First-principles data

| compound | space group | system | measured | functional | remark | result |
|---|---|---|---|---|---|---|
| ordered AlAs<sub>0.4</sub>Sb<sub>0.6</sub> | Cm, No. 8 | Se on the As site (site 1 of 2), 1 in 6 | - | hybrid DFT (HSE06) | - | calculated maximum gap around the Fermi energy 1.611 eV; calculated E<sub>gap</sub> (HOMO-LUMO) 0.000 eV |
| Mg<sub>2</sub>Cd<sub>3</sub>Se<sub>2</sub>Te<sub>3</sub> | Imm2, No. 44 | - | - | DFT-LDA | - | electron effective mass m* 0.10 mₑ |
| CdHgS2 | I-42d | (110) surface, 6.2 Å film | - | optB88-vdW | - | E<sub>vac</sub> − E<sub>CBM</sub> 4.47 eV |
| FePtNi<sub>2</sub> | I4/mmm, No. 139 | - | - | hybrid DFT (HSE06) | - | electronic DOS in a window of about ±0.4 eV centered on the Fermi energy 0.308 states/eV per atom; spin polarization near the Fermi level -35.13 %; maximum atom-resolved spin moment 3.537 μ_B |
| anti-CdI2-type Ti<sub>2</sub>O | - | N on the O site, 25% N | - | DFT (PBEsol) | doubtful: the average over energy may be far from the value at the Fermi level itself, and can even change the other way | electronic DOS in a window of about ±0.4 eV centered on the Fermi energy 0.538 states/eV per atom |
| montroydite (HgO) | Pnma, No. 62 | Au on the Hg site, 1 in 16 | undoped HgO (Pnma): band gap 1.9 eV (powder) | HSE06+D3(BJ) | - | calculated maximum gap around the Fermi energy 1.423 eV; calculated E<sub>gap</sub> (HOMO-LUMO) 1.423 eV; total spin moment m<sub>s</sub> of the cell 1 μ_B; maximum atom-resolved spin moment 0.424 μ_B |
| Hf5VNb2Co4 | I4/mmm | - | - | SevenNet-0 (machine-learned potential) | - | ΔE<sub>f</sub> -0.21 eV atom⁻¹ |
| Ti<sub>3</sub>InN | Cmmm, No. 65 | neutral N self-interstitial, 30-atom cell, from the pure elements | - | hybrid DFT (HSE06) | doubtful: it includes the strain energy of another functional's geometry | E<sub>f</sub> -1.15 eV |
| K3H2F | Immm | (100) surface, 7.7 Å film | - | hybrid DFT (HSE06) | - | calculated minimum direct energy gap 3.737 eV |
| TaNi2S3 | P21/m | sheet, 1 layer | - | r²SCAN+D3(BJ) | - | electronic DOS in a window of about ±0.2 eV centered on the Fermi energy 0.740 states/eV per atom |
| WMo<sub>3</sub>Se<sub>6</sub>Te<sub>2</sub> | Pm, No. 6 | neutral Se-site vacancy (site 4 of 6), 24-atom cell, from the pure elements | - | r²SCAN+rVV10 | - | E<sub>f</sub> 3.45 eV |
| RhPt<sub>8</sub> | I4/mmm, No. 139 | Pd on the Pt site (next to 11 Pt and 1 Rh), 1 in 24 | - | DFT (PBEsol) | - | electronic DOS in a window of about ±0.4 eV centered on the Fermi energy 1.574 states/eV per atom |
| YScPt<sub>4</sub>Al<sub>2</sub> | P-6m2, No. 187 | - | - | SCAN+rVV10 | - | electronic DOS in a window of about ±0.4 eV centered on the Fermi energy 0.470 states/eV per atom |
| TaMo2S6 | - | neutral S vacancy (next to 2 Mo and 1 Ta) in a sheet, 27-atom cell | - | MS-PBEl | - | vacuum work function 5.55 eV |
| TaW2MoSe8 | P-6m2 | neutral Se vacancy (site 1 of 4), 36-atom cell | - | r²SCAN+rVV10 | - | electronic DOS in a window of about ±0.4 eV centered on the Fermi energy 0.249 states/eV per atom |
| In6Ga2As7Sb | Cm | neutral As-on-Ga antisite (site 2 of 2), 48-atom cell, from the pure elements | - | mBEEF | doubtful: it includes the strain energy of another functional's geometry | E<sub>f</sub> 1.68 eV |
| WMoRuCo<sub>5</sub> | Amm2, No. 38 | - | - | DFT (PBEsol) | - | volume 11.6 Å³ per atom |
| Cr<sub>3</sub>Al<sub>4</sub> (100) | I4/mmm, No. 139 | 6.0 Å film | - | AM05 | - | calculated electronic band gap 0.00 eV |
| Cs<sub>2</sub>KRbAs<sub>6</sub> | Fmm2, No. 42 | - | - | HSE12 | - | calculated electronic band gap 1.00 eV |
| TaW3Mo8 | Immm | (001) surface, 14.2 Å film | - | r²SCAN+SOC | - | calculated electronic band gap 0.00 eV |
| Co2PtNi3 | Amm2 | - | - | DFT (PBEsol) | - | ΔE<sub>f</sub> 0.00 eV atom⁻¹ |
| AuBi (10-10) | P6<sub>3</sub>/mmc, No. 194 | 11.9 Å film | - | DFT (r2SCAN) | - | ⟨d<sub>NN</sub>⟩ 2.852 angstrom; film thickness t from the outermost nuclear positions 10.29 angstrom; closest atom–atom distance 2.784 angstrom |
| BaPt<sub>4</sub>Si<sub>4</sub> (001) | I4/m, No. 87 | 9.2 Å film | - | MS0 | - | vacuum work function 4.03 eV |
| Fe<sub>3</sub>Co<sub>3</sub>Ni | Fmm2, No. 42 | - | - | PBEsol+DMFT | - | largest lasting magnetic moment of any d shell in the paramagnetic regime 2.082 μ_B; largest instantaneous d-shell magnetic moment 2.526 μ_B |